First-principles data

At the r²SCAN level, InBiO<sub>4</sub> [No. 65] (+0.75% biaxial strain in the (001) plane) shows a lattice constant a of 6.846 Å, a lattice constant b of 7.105 Å, a lattice constant c of 3.328 Å, a density of 7.956 g/cm³, a mean distance to the nearest neighbour of 2.108 Å and a shortest distance from O to its first shell of neighbours of 2.071 Å.
At the r²SCAN level, V4AuCuC2 [P-6m2] shows a lattice constant a of 2.901 Å, a lattice constant c of 13.00 Å, a density of 8.555 g/cm³ and a mean distance to the nearest neighbour of 2.182 Å.
According to HSE, wurtzite GaAs [No. 186] has a lattice constant a of 4.007 Å, a lattice constant c of 6.599 Å, a density of 5.236 g/cm³, a mean distance to the nearest neighbour of 2.458 Å, a shortest distance from As to its first shell of neighbours of 2.458 Å and a longest distance from As to its first shell of neighbours of 2.469 Å. Experiment gives GaAs (P63mc) a = 3.989, c = 6.564 Å (powder). Experiment gives GaAs (cubic, F-43m) a density of 5.318 g/cm³ (300 K).
At the r²SCAN level, BaClBr [No. 129] shows a lattice constant a of 5.331 Å, a lattice constant c of 7.525 Å, a density of 3.924 g/cm³, a mean distance to the nearest neighbour of 3.244 Å and a mean distance from Ba to its 8 nearest neighbours of 3.264 Å. Experimentally, BaClBr (Pnma) has a density of 4.5 g/cm³ (Eu-doped).
At the r²SCAN level, NaReCl<sub>6</sub> [No. 148] (remark: doubtful: two programs disagree under PBEsol) shows a lattice constant a of 10.44 Å.
At the GGA-PBEsol level, Ni<sub>6</sub>Ge<sub>2</sub>Si [No. 189] (+2% biaxial strain in the (0001) plane) shows a lattice constant a of 6.497 Å, a lattice constant c of 2.780 Å, a density of 8.586 g/cm³, a mean distance to the nearest neighbour of 2.346 Å, a shortest distance from Ni to its first shell of neighbours of 2.299 Å and a longest distance from Ni to its first shell of neighbours of 2.780 Å.
At the r²SCAN level, Mo<sub>2</sub>CrMn<sub>3</sub> [No. 166] (+0.5% biaxial strain in the (0001) plane) shows a lattice constant a of 4.762 Å, a lattice constant c of 11.35 Å, a density of 9.135 g/cm³, a mean distance to the nearest neighbour of 2.464 Å, a shortest distance from Cr to its first shell of neighbours of 2.338 Å and a longest distance from Cr to its first shell of neighbours of 2.338 Å.
According to r²SCAN, TaVIr2O8 [Immm] (+0.5% biaxial strain in the (001) plane) has a lattice constant a of 6.216 Å, a lattice constant b of 6.478 Å, a lattice constant c of 6.489 Å, a density of 9.461 g/cm³, a mean distance to the nearest neighbour of 1.977 Å and a shortest distance from Ir to its first shell of neighbours of 1.994 Å.
According to r²SCAN, BaSrScNbO<sub>6</sub> [No. 8] (+1% biaxial strain in the (001) plane) has a lattice constant a of 10.08 Å, a lattice constant b of 5.828 Å, a lattice constant c of 5.773 Å, a density of 5.537 g/cm³, a mean distance to the nearest neighbour of 2.147 Å and a shortest distance from Sr to its first shell of neighbours of 2.642 Å.
According to r²SCAN, CaZn4Si3 [P4/mmm] has a lattice constant a of 4.240 Å, a lattice constant c of 7.754 Å, a density of 4.597 g/cm³ and a mean distance to the nearest neighbour of 2.551 Å.
According to HSE, SrMg<sub>2</sub>Bi<sub>2</sub> [No. 139] (-1% biaxial strain in the (001) plane) has a lattice constant a of 4.516 Å, a lattice constant c of 14.97 Å, a density of 6.027 g/cm³, a mean distance to the nearest neighbour of 3.094 Å, a shortest distance from Sr to its first shell of neighbours of 3.693 Å and a longest distance from Sr to its first shell of neighbours of 3.693 Å.
According to r2SCAN+D3(BJ), Zr<sub>3</sub>S<sub>3</sub>Se<sub>2</sub>Te [No. 156] (-1.6% biaxial strain in the (0001) plane) has a lattice constant a of 3.692 Å, a lattice constant c of 18.55 Å, a density of 4.970 g/cm³, a mean distance to the nearest neighbour of 2.630 Å, a shortest distance from Se to its first shell of neighbours of 2.644 Å and a longest distance from Se to its first shell of neighbours of 2.688 Å.
According to r²SCAN, RuPt2Au [P4/mmm] has a lattice constant a of 2.772 Å, a lattice constant c of 8.015 Å, a density of 18.56 g/cm³ and a mean distance to the nearest neighbour of 2.708 Å.
According to HSE, Sr<sub>3</sub>Zn<sub>3</sub>BiAs<sub>2</sub>H<sub>3</sub> [No. 146] has a lattice constant a of 7.492 Å, a lattice constant c of 14.87 Å, a density of 5.657 g/cm³, a mean distance to the nearest neighbour of 2.133 Å, a shortest distance from Sr to its first shell of neighbours of 2.504 Å and a longest distance from Sr to its first shell of neighbours of 2.583 Å.
According to r²SCAN, GaGeO<sub>3</sub> [No. 162] has a lattice constant a of 4.956 Å, a lattice constant c of 5.845 Å, a density of 5.085 g/cm³, a mean distance to the nearest neighbour of 1.823 Å, a shortest distance from O to its first shell of neighbours of 1.786 Å and a longest distance from O to its first shell of neighbours of 1.971 Å.
At the r²SCAN level, Ag<sub>2</sub>GeSiTe<sub>4</sub> [No. 42] shows a lattice constant a of 8.271 Å, a lattice constant b of 9.855 Å, a lattice constant c of 12.07 Å, a density of 5.582 g/cm³ and a mean distance to the nearest neighbour of 2.635 Å.